Simulation summary

DFT (r2SCAN) run on Al1 Bi2 Ga2 P1 [#119] finished: volume = 27.7 Å³ per atom
PET-OMat-S (machine-learned potential) run on 4H-ZnS [P63mc] finished: mean lattice thermal conductivity at 300 K = 26.36 W/(m K), lattice thermal conductivity across the c axis at 300 K = 27.36 W/(m K), lattice thermal conductivity along the c axis at 300 K = 24.38 W/(m K), mean lattice thermal conductivity at 300 K with a single isotope of each element = 28.48 W/(m K); vs expt.: ZnS (cubic, F-43m): thermal conductivity 0.27 W/(cm K) (300 K); ZnS (sphalerite, F-43m): thermal conductivity 26.6 W/(m K); ZnS (wurtzite, P63mc): thermal conductivity 27 W/(m K) (in the basal plane)
PET-OMAD-S (machine-learned potential) run on Al1 Cu1 Ti2 [#38] finished: lowest optical phonon at the zone centre (negative if imaginary) = 142.4 cm⁻¹
DFT (r2SCAN) run on Ge3 N8 Si1 Zn4 [#1] finished: electron effective mass = 0.23 electron masses
hybrid DFT (HSE06) run on InGa2NAs2 [Imm2] finished: lowest optical phonon at the zone centre (negative if imaginary) = 63.20 cm⁻¹
SevenNet-l3i5 (machine-learned potential) run on Al1 As3 Ga4 P2 [#160], +1.5% biaxial strain in the (0001) plane finished: volume = 22.9 Å³ per atom
r²SCAN+D3(BJ) run on LaMnSi [P4/nmm] (remark: doubtful) finished: lattice constant c = 8.024 Å; vs expt.: c = 7.388 Å
PET-OMAD-S (machine-learned potential) run on rutile-type IrO2, -2% uniaxial strain along [100] finished: energy relative to the unstrained cell = 1.131 meV/atom, uniaxial stress, positive in tension = -1.610 GPa
HSE06+D3(BJ) run on As1 Bi3 Se6 [#160] finished: calculated smallest direct gap = 0.558 eV
PET-OMat-S (machine-learned potential) run on Mo7 Nb1 [#123] finished: lowest optical phonon at the zone centre (negative if imaginary) = 141.0 cm⁻¹
GW (G₀W₀@HSE06) run on Co1 Cu1 S2 [#11] finished: calculated band gap = 1.80 eV
DFT (PBEsol) run on Au1 Pd1 Sb1 [#198] finished: volume = 20.4 Å³ per atom
DFT (r2SCAN) run on Cs1 Na1 S1 [#187] finished: hole mass (harmonic mean over directions) = 0.893 m_e
PET-OMat-S (machine-learned potential) run on Nb1 P1 Si1 W1 [#44] finished: formation energy = -0.48 eV per atom
DFT (PBEsol) run on As1 Ga3 N3 Sb1 [#8] finished: formation energy = 0.06 eV per atom
DFT (PBEsol) run on Ba1 Ca2 O3 [#71] (remark: doubtful) finished: hole mass (harmonic mean over directions) = 0.829 m_e